{"formula": "In2AlN3", "sg": "Cm", "xc": "r2SCAN meta-GGA", "unit-cell edge length a [angstrom]": 17.69, "unit cell dimension b [angstrom]": 3.379, "lattice parameter c [angstrom]": 5.513}
{"formula": "4Hb-TaSe2", "sg": "P63/mmc", "xc": "PBE+D3(BJ)", "unit-cell edge length a [angstrom]": 3.426, "lattice parameter c [angstrom]": 24.57, "theoretical density [g cm⁻³]": 9.012, "mean distance to the closest neighbouring atom [angstrom]": 2.594, "mean interlayer distance [angstrom]": 6.142, "measured": "a = 3.46, c = 25.188 Å (4Hb); TaSe2 (α): density = 8.6 g/cm³"}
{"formula": "Ir2Pd", "sg": "I4/mmm", "xc": "DFT (PBE)", "unit-cell edge length a [angstrom]": 2.755, "lattice parameter c [angstrom]": 11.70, "theoretical density [g cm⁻³]": 18.37, "mean distance to the closest neighbouring atom [angstrom]": 2.689, "minimum distance between any two atoms [angstrom]": 2.657}
{"formula": "Mn2IrPt", "sg": "C2/m", "xc": "DFT (PBEsol)", "remark": "not the ground state", "unit-cell edge length a [angstrom]": 9.012, "unit cell dimension b [angstrom]": 5.282, "lattice parameter c [angstrom]": 7.769, "theoretical density [g cm⁻³]": 16.20, "mean distance to the closest neighbouring atom [angstrom]": 2.580, "β (conventional cell) [deg]": 124.2}
{"formula": "Sc2InGaN4", "sg": "P21/m", "case": "Pb substituting for Ga, 1 in 4", "xc": "DFT (PBEsol)", "unit-cell edge length a [angstrom]": 5.544, "unit cell dimension b [angstrom]": 3.185, "lattice parameter c [angstrom]": 10.55, "average of the 6 shortest interatomic distances from the doping site [angstrom]": 2.323, "ΔV_atom/V_atom [%]": 3.677}
{"formula": "Ta", "sg": "Im-3m", "case": "Nb substituting for Ta, 1 in 32", "xc": "DFT (PBE)", "unit-cell edge length a [angstrom]": 3.320, "average of the 8 shortest interatomic distances from the doping site [angstrom]": 2.864, "ΔV_atom/V_atom [%]": -0.056}
{"formula": "KNbCl6", "sg": "P21", "case": "Ta_Nb center, 1 in 4", "xc": "PBE+D3(BJ)", "unit-cell edge length a [angstrom]": 6.738, "unit cell dimension b [angstrom]": 10.24, "lattice parameter c [angstrom]": 6.738, "average of the 6 shortest interatomic distances from the doping site [angstrom]": 2.366, "ΔV_atom/V_atom [%]": 0.215}
{"formula": "BaSrNb2O6", "sg": "I4/mmm", "case": "In_Nb center, 1 in 6", "xc": "DFT-LDA", "unit-cell edge length a [angstrom]": 5.698, "lattice parameter c [angstrom]": 8.082, "average of the 6 shortest interatomic distances from the doping site [angstrom]": 2.088, "ΔV_atom/V_atom [%]": 1.421}
{"formula": "Bi3Se2S", "sg": "P-3m1", "xc": "DFT (PBEsol)", "unit-cell edge length a [angstrom]": 4.515, "lattice parameter c [angstrom]": 8.846, "theoretical density [g cm⁻³]": 8.688, "mean distance to the closest neighbouring atom [angstrom]": 2.968, "minimum distance between any two atoms [angstrom]": 2.921}
{"formula": "InGa2Sb2Bi", "sg": "P3m1", "xc": "DFT (PBEsol)", "unit-cell edge length a [angstrom]": 4.471, "lattice parameter c [angstrom]": 10.95, "theoretical density [g cm⁻³]": 6.188, "mean distance to the closest neighbouring atom [angstrom]": 2.688, "minimum distance between any two atoms [angstrom]": 2.651}
{"formula": "monoclinic HfO2", "case": "Y_Hf center, 1 in 8", "xc": "r2SCAN meta-GGA", "unit-cell edge length a [angstrom]": 5.187, "unit cell dimension b [angstrom]": 5.179, "lattice parameter c [angstrom]": 5.303, "average of the 7 shortest interatomic distances from the doping site [angstrom]": 2.270, "ΔV_atom/V_atom [%]": 2.826}
{"formula": "V2N3", "sg": "P-3m1", "case": "Mo_V center, 1 in 14", "xc": "DFT (PBEsol)", "unit-cell edge length a [angstrom]": 2.786, "lattice parameter c [angstrom]": 6.232, "average of the 6 shortest interatomic distances from the doping site [angstrom]": 2.058, "ΔV_atom/V_atom [%]": 1.008}
{"formula": "ordered Nb0.5Ta0.5Si", "sg": "Pmm2", "xc": "DFT (PBEsol)", "unit-cell edge length a [angstrom]": 3.235, "unit cell dimension b [angstrom]": 3.981, "lattice parameter c [angstrom]": 4.855}
{"formula": "Si3GeSn2", "sg": "Imm2", "xc": "DFT (PBE)", "unit-cell edge length a [angstrom]": 4.159, "unit cell dimension b [angstrom]": 4.175, "lattice parameter c [angstrom]": 17.82, "theoretical density [g cm⁻³]": 4.233, "mean distance to the closest neighbouring atom [angstrom]": 2.506, "shortest distance between non-H atoms [angstrom]": 2.439}
{"formula": "Ga3AlN3P", "sg": "P3m1", "case": "In_Ga center (site 3 of 3), 1 in 12", "xc": "DFT (PBEsol)", "unit-cell edge length a [angstrom]": 3.340, "lattice parameter c [angstrom]": 11.14, "average of the 3 shortest interatomic distances from the doping site [angstrom]": 2.163, "ΔV_atom/V_atom [%]": 1.897}
{"formula": "BPS4", "sg": "I222", "case": "under +2.4% of biaxial strain in the (001) plane", "xc": "rev-vdW-DF2", "unit-cell edge length a [angstrom]": 5.394, "unit cell dimension b [angstrom]": 5.733, "measured": "BPS4 (I222): a = 5.25, b = 5.6, c = 9.04 Å (diffraction, on the paper's own axes)"}
{"formula": "Ni2Cu2Al3", "sg": "C2/m", "xc": "DFT (PBE)", "unit-cell edge length a [angstrom]": 8.274, "unit cell dimension b [angstrom]": 3.650, "lattice parameter c [angstrom]": 5.917, "theoretical density [g cm⁻³]": 6.125, "mean distance to the closest neighbouring atom [angstrom]": 2.509, "β (conventional cell) [deg]": 99.11}
{"formula": "L11 PdPt", "sg": "R-3m", "case": "Zn_Pd center, 1 in 16", "xc": "DFT-LDA", "unit-cell edge length a [angstrom]": 2.729, "lattice parameter c [angstrom]": 13.43, "average of the 12 shortest interatomic distances from the doping site [angstrom]": 2.707, "ΔV_atom/V_atom [%]": -0.297}
{"formula": "ZrMoTe4", "sg": "P-6m2", "case": "Br_Te center (next to 3 Mo), 25% Br", "xc": "rev-vdW-DF2", "unit-cell edge length a [angstrom]": 3.705, "lattice parameter c [angstrom]": 13.74, "average of the 3 shortest interatomic distances from the doping site [angstrom]": 2.701, "ΔV_atom/V_atom [%]": -2.001}
{"formula": "Fe", "sg": "I4/mmm", "xc": "DFT (PBE)", "unit-cell edge length a [angstrom]": 2.418, "lattice parameter c [angstrom]": 3.686}
{"formula": "Cr4GaAlC2", "sg": "P-6m2", "case": "P substituting for C, 12.5% P", "xc": "DFT (PBE)", "remark": "doubtful", "unit-cell edge length a [angstrom]": 2.903, "lattice parameter c [angstrom]": 12.65, "average of the 6 shortest interatomic distances from the doping site [angstrom]": 2.161, "ΔV_atom/V_atom [%]": 3.892}
{"formula": "TaNb2N3", "case": "slab model of the (10-10) surface, about 7 Å thick ({11-20} on the underlying hexagonal axes)", "xc": "DFT (PBE)", "unit-cell edge length a [angstrom]": 5.123, "unit cell dimension b [angstrom]": 8.664, "mean distance to the closest neighbouring atom [angstrom]": 2.146, "separation of the outermost nuclei along the surface normal [angstrom]": 5.750}
{"formula": "InGaAsP", "sg": "Pmc21", "xc": "DFT (PBE)", "unit-cell edge length a [angstrom]": 4.125, "unit cell dimension b [angstrom]": 7.148, "lattice parameter c [angstrom]": 6.761, "theoretical density [g cm⁻³]": 4.839, "mean distance to the closest neighbouring atom [angstrom]": 2.459, "minimum distance between any two atoms [angstrom]": 2.385}
{"formula": "δ′-NbN", "sg": "P63/mmc", "xc": "DFT (PBE)", "unit-cell edge length a [angstrom]": 2.982, "lattice parameter c [angstrom]": 5.563, "theoretical density [g cm⁻³]": 8.286, "mean distance to the closest neighbouring atom [angstrom]": 2.213, "minimum distance between any two atoms [angstrom]": 2.213, "measured": "a = 2.968, c = 5.548 Å (hexagonal); NbN (phase not stated): density = 8.4 g/cm³ (298 K)"}
{"formula": "Cd6S3SeTe2", "sg": "P3m1", "case": "P_Te center (site 1 of 2), 1 in 6", "xc": "DFT (PBE)", "unit-cell edge length a [angstrom]": 4.330, "lattice parameter c [angstrom]": 21.47, "average of the 4 shortest interatomic distances from the doping site [angstrom]": 2.507, "ΔV_atom/V_atom [%]": -2.011}
{"formula": "Y2PdNiBi2", "sg": "R3m", "case": "Au_Ni center, 1 in 4", "xc": "r2SCAN meta-GGA", "unit-cell edge length a [angstrom]": 4.689, "lattice parameter c [angstrom]": 22.94, "average of the 8 shortest interatomic distances from the doping site [angstrom]": 2.941, "ΔV_atom/V_atom [%]": 2.434}
{"formula": "Si2CGe", "sg": "Pmn21", "xc": "DFT (PBE)", "unit-cell edge length a [angstrom]": 3.442, "unit cell dimension b [angstrom]": 7.190, "lattice parameter c [angstrom]": 4.916}
{"formula": "Hf3ZrC4", "sg": "Pmmm", "case": "Sc substituting for Zr, 1 in 4", "xc": "r2SCAN meta-GGA", "unit-cell edge length a [angstrom]": 3.291, "unit cell dimension b [angstrom]": 4.654, "lattice parameter c [angstrom]": 6.583, "average of the 6 shortest interatomic distances from the doping site [angstrom]": 2.346, "ΔV_atom/V_atom [%]": -0.259}
{"formula": "C15 HfW2", "sg": "Fd-3m", "xc": "DFT (PBEsol)", "unit-cell edge length a [angstrom]": 7.542, "measured": "a = 7.594 Å (MgCu2 type)"}
{"formula": "SrGa4", "sg": "I4/mmm", "case": "Cd_Ga center (4-fold site), 5% Cd", "xc": "DFT (PBEsol)", "unit-cell edge length a [angstrom]": 4.402, "lattice parameter c [angstrom]": 10.71, "average of the 4 shortest interatomic distances from the doping site [angstrom]": 2.697, "ΔV_atom/V_atom [%]": 0.916}
{"formula": "RhCuAl2", "sg": "Pmm2", "case": "Zn_Cu center (site 1 of 3), 1 in 6", "xc": "r2SCAN meta-GGA", "unit-cell edge length a [angstrom]": 2.975, "unit cell dimension b [angstrom]": 6.044, "lattice parameter c [angstrom]": 8.821, "average of the 8 shortest interatomic distances from the doping site [angstrom]": 2.630, "ΔV_atom/V_atom [%]": 1.073}
{"formula": "TiSn3S3Se5", "sg": "P3m1", "xc": "PBE+D3(BJ)", "unit-cell edge length a [angstrom]": 3.705, "lattice parameter c [angstrom]": 23.59}